Computed values

NbO (space group Pm-3m), +3% biaxial strain in the (110) plane, other dimensions held by r2SCAN (remark: without LO-TO splitting) → top optical phonon 430 cm⁻¹
δ-WC by HSE12+SOC → volume 10.2 Å³ per atom [experiment: volume 10.32 Å³/atom (diffraction)]
MgZr$_{2}$Cu (space group P4mm, no. 99) by rSCAN → density of states within about 0.2 eV of the Fermi level 0.557 states/eV per atom, mean Fermi velocity 3.959 10⁵ m/s
MgZn4SSe4 (space group I-4m2), +2% uniaxial strain along [001] by r2SCAN → energy relative to the unstrained cell 1.410 meV/atom, uniaxial stress, positive in tension 1.020 GPa
NbRe$_{4}$ (space group I4/mmm, no. 139) by r2SCAN → energy of formation 0.06 eV per atom
ordered Sn$_{0.5}$Ge$_{0.5}$O$_{2}$ (space group Cmmm, no. 65) by SevenNet-0 (machine-learned potential) → energy of formation -1.64 eV per atom
trigonal BaSi$_{2}$, -0.8% strain applied along the [11$\bar{2}$0] axis by r2SCAN → mean transverse strain 0.225 %
Pd3Ag2AuO6 (space group P2/m) by LDA → density of states within about 0.4 eV of the Fermi level 0.347 states/eV per atom, energy of mixing from PdAgO2 and PdAuO2 in the Pmmm structure -13.55 meV/atom
SrPbSSe (space group R3m), on the lattice of BaPbSSe by LDA → calculated smallest direct gap 1.419 eV
GeCO$_{2}$Cl (space group C2/m, no. 12) by PBEsol → energy of formation -1.06 eV per atom
CaMg$_{3}$Se$_{4}$ (space group Pm$\bar{3}$m, no. 221) by r2SCAN → energy of formation -1.62 eV per atom
Ag$_{2}$Hf$_{2}$NbPO$_{10}$ (space group C2, no. 5) by optB88-vdW (remark: doubtful: it includes the strain energy of another functional's geometry) → energy of formation -2.63 eV per atom
KBrI$_{2}$ (space group P6$_{3}$/mmc, no. 194) by PET-MAD-S 1.6 (machine-learned potential) (remark: without LO-TO splitting) → top optical phonon 172 cm⁻¹
stannite CuZn$_{2}$GaSe$_{4}$ by HISS+SOC → calculated smallest direct gap 2.254 eV
RaAlO6I (space group P312) by PBEsol → static permittivity 9.5
cubic BaFeO3 (space group Pm-3m), at 6 GPa by rSCAN → calculated band gap 0.00 eV